{"compound": "monoclinic Ba3MnO4", "space_group": "P2_1, #4", "method": "r2SCAN+rVV10", "density [g/cc]": 5.68, "cohesive energy of the solid [eV per atom]": 5.25}
{"compound": "tetragonal Fe2La7N9Sr2", "space_group": "I4/mmm, #139", "method": "r²SCAN", "average volume per atom [Å3/atom]": 18.4}
{"compound": "monoclinic I4PdPt", "space_group": "P2_1, #4", "method": "HSE06+D3", "enthalpy of formation [eV per atom]": -0.25}
{"compound": "monoclinic Cu3Ho4Os", "space_group": "Pm, #6", "method": "r²SCAN", "density [g/cc]": 10.34, "formation energy with respect to competing phases [meV atom⁻¹]": 5, "density of states at the Fermi level [per eV per atom]": 0.62}
{"compound": "wurtzite cadmium sulfide", "space_group": "P6_3mc, #186", "method": "r2SCAN+rVV10", "elastic shear modulus [GPa]": 16, "E [GPa]": 44, "observed": "shear modulus = 15 GPa, Young's modulus = 45 GPa"}
{"compound": "orthorhombic Mn3O6Rb", "space_group": "Cmcm, #63", "method": "HSE06", "calculated band gap [eV]": 2.07}
{"compound": "tetragonal CaN2Sn", "space_group": "I4_1/amd, #141", "system": "spin-paired calculation", "method": "r²SCAN", "enthalpy of formation [eV per atom]": -0.51}
{"compound": "monoclinic Eu2Si2O7 (europium disilicate)", "space_group": "C2/m, #12", "method": "the Hubbard-I limit (on PBEsol, with multiplets scaled to measurement)", "energy to transfer an electron from the filled bands into the 4f shell [eV]": 3.4, "Hubbard-I lanthanide valency": 3}
{"compound": "monoclinic CoPO4·H2O", "space_group": "C2/c, #15", "method": "r2SCAN+U", "calculated direct gap Eg^dir [eV]": 1.22}
{"compound": "rhombohedral BCN", "space_group": "R3m, #160", "method": "GGA-PBE", "average volume per atom [Å3/atom]": 12.2}
{"compound": "hexagonal HgKTl", "space_group": "P6_3/mmc, #194", "method": "r²SCAN", "enthalpy of formation [eV per atom]": -0.20}
{"compound": "KTe", "space_group": "P63/mmc", "method": "GGA-PBE", "enthalpy of formation [eV per atom]": -0.85}
{"compound": "Hf2VCo4NiB2", "space_group": "P4/mbm", "method": "r²SCAN", "enthalpy of formation [eV per atom]": -0.44}
{"compound": "tetragonal BaF5IPb2", "space_group": "P4/nmm, #129", "method": "r2SCAN+rVV10", "bulk modulus B [GPa]": 43}
{"compound": "triclinic FeNa2NiO4", "space_group": "P-1, #2", "system": "start: r²SCAN", "method": "spin-polarised G0W0 from r2SCAN", "energy separation from the CBM up to the lowest empty d state in one-shot GW on r2SCAN [eV]": 0.00}
{"compound": "trigonal AgAuI2", "space_group": "P3_221, #154", "method": "HSE06", "calculated direct gap Eg^dir [eV]": 3.25}
{"compound": "monoclinic Cs2HfS3", "space_group": "C2/m, #12", "method": "r2SCANh", "calculated band gap [eV]": 3.04}
{"compound": "orthorhombic Fe5Si4Ti", "space_group": "Immm, #71", "method": "GGA-PBE", "magnetic moment per atom [μ_B/atom]": 0.00}
{"compound": "B2 RhAl", "space_group": "Pm-3m", "method": "r²SCAN", "density [g/cc]": 8.17, "cohesive energy of the solid [eV per atom]": 5.68, "density of states at the Fermi level [per eV per atom]": 0.22, "observed": "density = 8.1 g/cm³ (X-ray)"}
{"compound": "tetragonal KOH·2H2O", "space_group": "I4mm, #107", "method": "r2SCAN+rVV10", "density [g/cc]": 1.97, "formation energy with respect to competing phases [meV atom⁻¹]": 20, "cohesive energy of the solid [eV per atom]": 3.59}
{"compound": "Ag4(AsO4)Cl", "space_group": "P21", "method": "r2SCAN+rVV10", "density [g/cc]": 6.53, "formation energy with respect to competing phases [meV atom⁻¹]": 13, "cohesive energy of the solid [eV per atom]": 3.58}
{"compound": "tetragonal Li2RhF6 (lithium hexafluororhodate(IV))", "space_group": "P4_2/mnm, #136", "method": "GGA-PBE", "average volume per atom [Å3/atom]": 11.4, "observed": "volume = 10.83 Å³/atom (diffraction)"}
{"compound": "cubic F6MnTc", "space_group": "Fm-3m, #225", "method": "r2SCAN+U", "remark": "the magnetic order is undecided", "max. atomic moment [μ_B]": 4.24, "volume magnetization μ0M [T]": 0.00, "energy advantage of parallel spin alignment over the best alternative arrangement [meV per magnetic atom]": -3}
{"compound": "hexagonal Al3C4ScTa", "space_group": "P-6m2, #187", "method": "GGA-PBE", "density [g/cc]": 5.67, "formation energy with respect to competing phases [meV atom⁻¹]": 68, "cohesive energy of the solid [eV per atom]": 6.34, "density of states at the Fermi level [per eV per atom]": 0.19}
{"compound": "rhombohedral Li5O8V3", "space_group": "R-3m, #166", "method": "r²SCAN", "calculated direct gap Eg^dir [eV]": 0.65}
{"compound": "tetragonal BaFInPd2", "space_group": "P4/nmm, #129", "method": "r2SCAN+rVV10", "density [g/cc]": 7.49, "cohesive energy of the solid [eV per atom]": 4.48, "density of states at the Fermi level [per eV per atom]": 0.32}
{"compound": "rhombohedral CsHg2I5", "space_group": "R32, #155", "method": "r2SCAN+rVV10", "density [g/cc]": 5.58, "formation energy with respect to competing phases [meV atom⁻¹]": 27, "cohesive energy of the solid [eV per atom]": 1.88}
{"compound": "SrAg2SnTe4", "space_group": "I-42m", "method": "r2SCAN+rVV10", "density [g/cc]": 6.03, "cohesive energy of the solid [eV per atom]": 3.27, "density of states at the Fermi level [per eV per atom]": 0.041}
{"compound": "NaSrAs", "space_group": "P-62m", "method": "HSE06 with spin-orbit coupling", "minimum direct gap minus fundamental gap from HSE06 with spin-orbit coupling [eV]": 0.00, "SOC-induced band gap narrowing (HSE06) [eV]": 0.05}
{"compound": "tetragonal ZnSiAs2 (zinc silicon arsenide)", "space_group": "P-4m2, #115", "method": "r²SCAN", "density [g/cc]": 4.71, "cohesive energy of the solid [eV per atom]": 3.20, "observed": "ZnSiAs2 (chalcopyrite, I-42d): density = 4.7 g/cm³"}
{"compound": "WAs2Te2", "space_group": "P3m1", "method": "r2SCAN+D4", "magnetic moment per atom [μ_B/atom]": 0.00}
{"compound": "monoclinic Gd4O7Pd", "space_group": "C2/m, #12", "method": "r²SCAN", "enthalpy of formation [eV per atom]": -3.16}